We ran hybrid DFT (HSE06) on the (010) surface of Ca2Nb2O7 [Cmc21] (ending in O over Ca and O, from the bulk band edges) and found that its ionization energy is 7.74 eV.
We ran r²SCAN+rVV10 on the double perovskite Cl$_6$Cs$_2$LiLu(110) surface (half a plane of Cl termination above Cs$_2$LiLuCl$_2$, from the bulk band edges) and found that its ionization energy is 7.92 eV.
When the (010) surface plane of In$_2$Te$_5$(I) (Te termination above Te and Te, from the bulk band edges) is calculated with hybrid DFT (HSE06), the ionization energy is 5.44 eV.
We ran DFT (r2SCAN) on the MgS$_5$Zn$_4$(10-10) surface [P3m1] (Mg$_2$Zn$_3$S$_5$ termination above Zn$_5$S$_5$, from the bulk band edges) and found that its ionization energy is 6.07 eV.
When the zinc-blende CdTe(110) surface [F-43m] (CdTe termination above CdTe, from the bulk band edges) is calculated with hybrid DFT (HSE06), the ionization energy is 5.73 eV. Measurements on the (110) surface of CdTe (F-43m) find an ionisation energy of 5.8 eV ((110) face).
We ran hybrid DFT (HSE06) on the (110) surface of Nb2Pd3S8 [Pbam] (ending in Pd over S, S and Nb, from the bulk band edges) and found that its ionization energy is 6.01 eV.
We ran hybrid DFT (HSE06) on the Cu$_2$GaInSe$_4$(101) surface [I-4] (Se termination above In, Se and Ga, from the bulk band edges) and found that its ionization energy is 5.64 eV.
When the (010) surface of CoMnV4O12 [P1] (ending in O (out of VO) over V (out of VO) and 2 O, from the bulk band edges) is calculated with r²SCAN+U, the ionization energy is 7.66 eV.
When the Nd$_2$(C$_2$O$_4$)$_3$·6H$_2$O(1-10) surface [P-1] (H termination above half a plane of O$_2$H$_2$, H, H, half a plane of O, H, half a plane of O, NdOH (out of NdO$_2$H$_2$), O and CO$_2$, from the bulk band edges) is calculated with r²SCAN+rVV10 (remark: 4f levels left out), the ionization energy is 5.99 eV.
When the (110) surface of Ba4Ga4SnSe12 [P-421c] (ending in Se over Ga, Se and Se, from the bulk band edges) is calculated with r²SCAN+rVV10, the ionization energy is 5.72 eV.
When the Cr$_2$O$_8$PbRb$_2$(0001) surface [R-3m] (Rb termination above 3 O, from the bulk band edges) is calculated with hybrid DFT (HSE06), the ionization energy is 5.20 eV.
We ran hybrid DFT (HSE06) on the (110) surface of MgCd7Te8 [F-43m] (ending in half a plane of Cd4Te4 over MgCd3Te4, from the bulk band edges) and found that its ionization energy is 5.97 eV.
We ran hybrid DFT (HSE06) on the β-C$_2$O$_4$Zn(010) surface (2 O termination above C, from the bulk band edges) and found that its ionization energy is 9.07 eV.
When the CuAu-ordered AlAs$_2$Ga(100) surface (GaAs termination above AlAs, from the bulk band edges) is calculated with DFT (r2SCAN), the ionization energy is 5.41 eV.
When the (001) surface of Ti3SnO8 [Immm] (ending in 2 O over Ti3SnO4, from the bulk band edges) is calculated with DFT (r2SCAN), the ionization energy is 7.30 eV.
When the C$_{22}$H$_{24}$CuN$_4$O$_4$(11-1) surface [P-1] (O (out of CONH) termination above half a plane of C$_2$O$_2$H$_4$, 2 C, CH$_3$, CNH (out of CONH) and CH, from the bulk band edges) is calculated with hybrid DFT (HSE06), the ionization energy is 7.45 eV.
We ran hybrid DFT (HSE06) on the Bi$_6$O$_{12}$W(14-50) surface [R-3] (2 Bi (out of Bi$_6$WO$_4$) termination above 2 O, 2 O, Bi$_4$WO$_4$ (out of Bi$_6$WO$_4$) and 2 O, from the bulk band edges) and found that its ionization energy is 5.21 eV.
When the Ge$_5$Si$_{11}$(001) surface [Cm] (half a plane of Ge termination above Ge and Ge, from the bulk band edges) is calculated with DFT (r2SCAN), the ionization energy is 4.71 eV.
When the BaCuTe$_3$Y(011) surface [Cmcm] (Cu termination above Te, from the bulk band edges) is calculated with r²SCAN+rVV10, the ionization energy is 5.02 eV.
When the (130) surface of Na2LiGaAs2 [Cmce] (ending in Na over As, Na, LiGa, As, Na and As, from the bulk band edges) is calculated with DFT (r2SCAN), the ionization energy is 3.17 eV.
We ran r²SCAN+U on the Ni$_2$O$_8$P$_2$Sr(01-1) surface [P-1] (O termination above O and O, from the bulk band edges) and found that its ionization energy is 7.03 eV.
We ran hybrid DFT (HSE06) on the Cd$_2$Mg$_2$SeTe$_3$(100) surface [C2] (Cd (out of MgCd) termination above 2 Te, MgCd and TeSe, from the bulk band edges) and found that its ionization energy is 5.90 eV.
When the Cr$_2$MnSe$_4$(20-1) surface [C2/m] (Se termination above Cr, from the bulk band edges) is calculated with DFT (r2SCAN), the ionization energy is 5.41 eV.
We ran r²SCAN+rVV10 on the AgInMnTe$_3$(010) surface [Cm] (AgInMnTe3 termination above AgInMnTe3, from the bulk band edges) and found that its ionization energy is 5.22 eV.
We ran hybrid DFT (HSE06) on the Ca$_3$SrTe$_4$(010) surface [Cmmm] (Ca$_2$Te$_2$ termination above SrCaTe$_2$, from the bulk band edges) and found that its ionization energy is 5.05 eV.
We ran DFT (r2SCAN) on the Ag$_2$O$_4$SiZn(011) surface [Pc] (half a plane of Ag termination above Ag and O, from the bulk band edges) and found that its ionization energy is 5.54 eV.
When the (101) surface of LaMnSbO [P4/nmm] (ending in Sb over MnO, from the bulk band edges) is calculated with hybrid DFT (HSE06), the ionization energy is 4.93 eV.
We ran DFT (r2SCAN) on the O$_7$S$_3$Si$_2$Y$_4$(101) surface [I4$_1$/amd] (half a plane of S termination above Si, from the bulk band edges) and found that its ionization energy is 5.75 eV.
We ran DFT (r2SCAN) on the Ba$_3$Hf$_2$O$_9$Ti(10-12) surface [P-3m1] (half a plane of O termination above Ba$_3$Hf$_2$TiO$_3$, from the bulk band edges) and found that its ionization energy is 5.07 eV.
We ran hybrid DFT (HSE06) on the BNa$_3$S$_3$(001) surface [C2/c] (half a plane of Na termination above BS$_3$, from the bulk band edges) and found that its ionization energy is 4.46 eV.
We ran hybrid DFT (HSE06) on the B$_2$InO$_6$Sc(01-12) surface [R-3] (half a plane of B$_2$O$_2$ termination above 2 O, from the bulk band edges) and found that its ionization energy is 9.06 eV.
We ran hybrid DFT (HSE06) on the Al$_4$InSb$_5$(010) surface [Imm2] (AlSb termination above AlSb and InSb, from the bulk band edges) and found that its ionization energy is 5.06 eV.